DFT results

r2SCAN meta-GGA run on strontium tellurate in I41/a, tetragonal finished: magnetic moment = 0.00 Bohr magnetons per atom
r²SCAN+rVV10 run on strontium bismuth selenide (Sr2Bi2Se5) in P-3m1, trigonal finished: calculated Eg = 0.96 eV
HSE06 hybrid DFT run on PdF2-type magnesium fluoride finished: calculated Eg = 9.39 eV; vs experiment: MgF2 (P42/mnm): band gap 12.4 eV (reflectance)
r2SCAN meta-GGA run on Hf2AlC MAX phase in P63/mmc finished: magnetic moment = 0.00 Bohr magnetons per atom
r2SCAN meta-GGA run on Mg-In compound Mg5In3 in Fmmm, orthorhombic, (012) slab finished: surface energy = 0.54 J m⁻²
r²SCAN+U run on VBaSi2O7 in Cmcm, orthorhombic finished: maximum local moment m_max = 0.71 μ_B, saturation magnetic polarisation Js = 0.00 T, ferromagnetic stabilization energy relative to the lowest competing magnetic order = -2 meV per magnetic atom
r2SCAN meta-GGA run on β-zinc diphosphide finished: enthalpy of formation = -0.33 eV atom⁻¹; vs experiment: ZnP2 (phase not stated): formation enthalpy -101.7 kJ/mol (298 K)
r²SCAN+rVV10 run on NaGeSbO5 in C2/c, monoclinic finished: ρ_calc = 5.06 g/cc, E_hull (compound itself excluded from the hull) = -8 meV/atom, E_coh per atom = 4.65 eV atom⁻¹